Q: What does DFT (LDA) give for In2AsN (P4/mmm) (8 GPa) (remark: without LO-TO splitting)?
A: The highest-frequency Γ mode without LO–TO splitting is 300 cm-1.

Experimentally, unstrained MoSi2 (I4/mmm) has a highest zone-centre phonon of 440 cm⁻¹ (Raman scattering).
Task: estimate the PET-OMat-S+D3(BJ) (machine-learned potential) result for β-MoSi2 (+2.4% (10-10) biaxial strain, out-of-plane dimension fixed) (remark: without LO-TO splitting).
Answer: highest-frequency Γ mode without LO–TO splitting 396 cm-1

Task: estimate the DFT-PBEsol result for SnSi2Ge3 (Cm) (ε_biax = -1% in the (001) plane) (remark: without LO-TO splitting).
Answer: highest-frequency Γ mode without LO–TO splitting 466 cm-1

Task: estimate the HISS result for Sc2PBi (P63/mmc) (remark: without LO-TO splitting).
Answer: highest-frequency Γ mode without LO–TO splitting 301 cm-1

Task: estimate the DFT (r2SCAN) result for Mg2BeHgS4 (R3m) (remark: without LO-TO splitting).
Answer: highest-frequency Γ mode without LO–TO splitting 629 cm-1

Q: What does HSE06+D3 give for SeTe2 (P1) (+1% biaxial strain in the (001) plane, other dimensions held) (remark: without LO-TO splitting)?
A: The highest-frequency Γ mode without LO–TO splitting is 196 cm-1.

Task: estimate the DFT (r2SCAN) result for ordered Cd0.6Zn0.4Se0.2Te0.8 (R3m) (remark: without LO-TO splitting).
Answer: highest-frequency Γ mode without LO–TO splitting 193 cm-1

Task: estimate the SevenNet-0 (machine-learned potential) result for ordered Ga0.5Al0.5P0.25As0.75 (R3m) (remark: without LO-TO splitting).
Answer: highest-frequency Γ mode without LO–TO splitting 345 cm-1